Computed values

Crystal	Space group	System	measured	Method	Remark	Result
monoclinic GaSeTeTl	C2	-	-	HSE06@PBE	-	calculated band gap 0.61 eV
hexagonal BaS	P6_3/mmc	starting prototype: NiAs	BaS (Fm-3m): highest zone-centre phonon = 150 cm⁻¹ (infrared reflection TO mode)	PBEsol	without LO-TO splitting	highest zone-center phonon frequency 232 cm⁻¹
orthorhombic IrMoPtW	Pmm2	-	-	r2SCAN	-	lattice constant a 2.757 Å; lattice constant b 4.468 Å; lattice constant c 4.880 Å; density 18.43 g/cm³; mean distance to the nearest neighbour 2.741 Å; shortest distance from Mo to its first shell of neighbours 2.736 Å
tetragonal Ca6GeO2Sn	P4/mmm	-	-	LDA	-	volume 20.6 Å³ per atom
CoAgAl2	P4/mmm	spins ferromagnetic	-	r2SCAN	-	net magnetic moment 0.15 μB per atom
rhombohedral Al2SeTe	R3m	-	-	MACE-MPA-0+D3(BJ) (machine-learned potential)	-	volume 27.2 Å³ per atom
orthorhombic Si2Sn	Imm2	sheared by +2.25% between the [010] and [001] axes	-	PBE0@PBE	-	calculated smallest direct gap 1.858 eV
orthorhombic AlAsB6N6	Fmm2	-	-	GFN1-xTB (tight binding)	-	density of states within about 0.4 eV of the Fermi level 0.137 states/eV per atom
fcc Li	-	+2% equibiaxial strain in (111)	unstrained Li (Fm-3m): volume = 21.35 Å³/atom (diffraction)	MEAM (force field)	-	volume 21.9 Å³ per atom
tetragonal BiCa6Cl6P	P4/mmm	-	-	PET-OMAD-S (machine-learned potential)	-	volume 27.6 Å³ per atom
trigonal HfSSe	P-3m1	under 8 GPa pressure	-	r2SCAN+rVV10	without LO-TO splitting	highest zone-center phonon frequency 354 cm⁻¹
cubic K2TeCl6	Fm-3m	at 1 GPa	K2TeCl6 (Fm-3m) at ambient pressure: volume = 28.96 Å³/atom (diffraction)	LDA	-	volume 25.3 Å³ per atom